* TaTe4 (space group P4/mcc): PBE volume 31.1 Å³ per atom [experiment: TaTe4 (P4cc): volume 28.89 Å³/atom (diffraction)]
* Nb2VC3 (space group No. 71): PBEsol volume 10.3 Å³ per atom